DFT results

Q: What does PBEsol give for a neutral O vacancy defect (VO) (site 1 of 3) in ordered KTa0.5Nb0.5O3 (space group No. 44) (simulation box of 30 atoms) (remark: doubtful: the moment doesn't fit the electron count, so bands are partly filled on this k-mesh)?
A: The M_tot per cell is 0.601 μB and the largest single-site spin moment (m_max) is 0.058 μB.

Q: What does HSE06 give for the Y3Co(001) surface (space group No. 62) (d_slab = 6.2 Å)?
A: The density of electronic states g(E) within roughly 0.2 eV on either side of the Fermi level is 0.844 states/eV per atom.

Q: What does r2SCAN+rVV10 give for the Sc5Pd4Zn(110) surface (space group No. 123) (d_slab = 9.2 Å) (remark: doubtful)?
A: The density of electronic states g(E) within roughly 0.2 eV on either side of the Fermi level is 0.609 states/eV per atom.

Q: What does r2SCAN give for the (0001) surface of SnGe (space group P63/mmc) (7.1 Å film, hydrogen-capped)?
A: The ionization potential (IP) is 4.71 eV.

Task: estimate the HSE06 result for Ga at the Te position (GaTe) in InSiTe3 (space group No. 162) (on 1 of 18 sublattice sites).
Answer: calculated ε(lowest unoccupied) − ε(highest occupied) 0.000 eV

Task: estimate the SOGGA result for the Au5Ag(100) surface (space group No. 65) (d_slab = 12.4 Å).
Answer: density of electronic states g(E) within roughly 0.2 eV on either side of the Fermi level 0.283 states/eV per atom

Q: What does r2SCAN+rVV10 give for the (110) surface of V3Ir (space group Fm-3m) (10.5 Å film)?
A: The work function Φ is 4.91 eV.

Task: estimate the LAK result for the orthorhombic ZnSnN2(100) surface (space group No. 33) (d_slab = 8.8 Å).
Answer: calculated lowest direct band-gap energy E_dir 0.368 eV

Q: What does SCAN0 give for a neutral Te vacancy defect (VTe) (site 3 of 3) in WMo2Te6 (space group No. 187) (simulation box of 36 atoms) (remark: doubtful)?
A: The calculated largest spacing between adjacent energy levels near the Fermi level is 1.509 eV and the calculated ε(lowest unoccupied) − ε(highest occupied) is 1.509 eV.

Task: estimate the mBEEF result for NbRuAl2 (space group No. 123).
Answer: density of electronic states g(E) within roughly 0.4 eV on either side of the Fermi level 0.553 states/eV per atom

Task: estimate the r2SCAN result for a neutral Pt-on-Au antisite defect (PtAu) in PtPd3Au2 (space group No. 123) (simulation box of 24 atoms).
Answer: average displacement of first-nearest-neighbor atoms away from the defect site -0.017 Å and largest atomic shift in the host crystal 0.029 Å

When NiSi (Pnma) is measured, the volume is 12.15 Å³/atom (diffraction).
Task: estimate the HSE06 result for MnP-type NiSi.
Answer: volume 11.8 Å³ per atom

Task: estimate the r2SCAN result for a neutral Pd vacancy (site 2 of 5) in RhPd12Ag3 (space group P4/mmm) (32-atom cell) (remark: doubtful).
Answer: density of electronic states g(E) within roughly 0.4 eV on either side of the Fermi level 0.971 states/eV per atom and M_tot per cell 8.895 μB

Q: What does vdW-DF2 give for Si3Ge2Sn (space group No. 25)?
A: The calculated ε(lowest unoccupied) − ε(highest occupied) is 0.092 eV.

Q: What does LDA give for P at the C position (PC) (site 2 of 2) in LiC2O2 (space group No. 12) (on 1 of 20 sublattice sites)?
A: The M_tot per cell is 1 μB and the largest single-site spin moment (m_max) is 0.182 μB.

Task: estimate the HSE06 result for Cd at the Ca position (CdCa) in CaMnF5 (space group No. 15) (on 1 of 4 sublattice sites) (remark: not the ground state; doubtful).
Answer: calculated largest spacing between adjacent energy levels near the Fermi level 2.850 eV

Task: estimate the r2SCAN+SOC result for Ta3Mo4 (space group No. 166).
Answer: density of electronic states g(E) within roughly 0.2 eV on either side of the Fermi level 0.473 states/eV per atom

Task: estimate the r2SCAN+D3(BJ) result for LuClBr2 (space group No. 12).
Answer: K0 12 GPa

Q: What does HISS give for the ordered Hf0.6Zr0.4C(110) surface (space group No. 139) (d_slab = 4.6 Å)?
A: The density of electronic states g(E) within roughly 0.2 eV on either side of the Fermi level is 0.047 states/eV per atom.

Task: estimate the r2SCAN result for Ag at the Cd position (AgCd) in NiCdF6 (space group No. 148) (on 1 of 4 sublattice sites).
Answer: extinction coefficient k at 589 nm 0.750, refractive index n (λ = 193 nm) 0.628 and extinction coefficient k at 193 nm 0.552

Q: What does PBEsol give for W at the Nb position (WNb) in NbIr3 (space group No. 221) (on 1 of 8 sublattice sites)?
A: The energy of substitution is 1.21 eV.

Task: estimate the HSE06 result for the (110) surface of ScZrRuFe (space group F-43m) (8.9 Å film).
Answer: magnetic moment per atom 0.49 μB per atom

Q: What does PET-MAD-S 1.6 (machine-learned potential) give for wurtsalt ZnZrN2 (space group P3m1)?
A: The formation enthalpy is -1.17 eV/atom.

Task: estimate the PBEsol result for a (110) film of Zr2MnRh (about 11 Å thick, with Ni for the outermost Mn).
Answer: work function Φ 3.94 eV

Task: estimate the LDA result for the Sn2HgS3(001) surface (space group No. 139) (d_slab = 17.7 Å) (remark: doubtful).
Answer: work function Φ 4.41 eV

Experiment gives Ba2In2O5 (Ima2) an optical gap of 2.94 eV (at an unstated temperature, by diffuse reflectance spectroscopy, on a polycrystal).
Q: What does PBEsol give for Ba2In2O5 (space group Pmm2)?
A: The calculated largest spacing between adjacent energy levels near the Fermi level is 0.483 eV and the calculated ε(lowest unoccupied) − ε(highest occupied) is 0.483 eV.

Task: estimate the r2SCAN result for Nb substituting for Ta (site 2 of 2) in ZrTiTa2Si8 (space group Pmm2) (1 in 8).
Answer: density of electronic states g(E) within roughly 0.4 eV on either side of the Fermi level 0.374 states/eV per atom

Task: estimate the HSEsol result for Ta3V4Sn (space group No. 123).
Answer: density of electronic states g(E) within roughly 0.4 eV on either side of the Fermi level 0.814 states/eV per atom

Task: estimate the PBEsol+SOC result for the Ta2Co6B(111) surface (space group No. 225) (d_slab = 4.2 Å).
Answer: density of electronic states g(E) within roughly 0.2 eV on either side of the Fermi level 0.955 states/eV per atom, largest single-site spin moment (m_max) 0.605 μB and maximum absolute site-resolved orbital moment m_orb 0.017 μB

Task: estimate the v2-sregTM result for a freestanding sheet of VSb3Se8 (space group No. 166) (2L).
Answer: magnetic moment per atom 0.14 μB per atom

Task: estimate the r2SCAN result for Ca5Mg3C16 (space group No. 69).
Answer: formation enthalpy 0.00 eV/atom

Q: What does MACE-MPA-0 (machine-learned potential) give for RhPtNi2 (space group No. 119) (remark: without LO-TO splitting)?
A: The highest Γ-point phonon frequency is 212 cm⁻¹.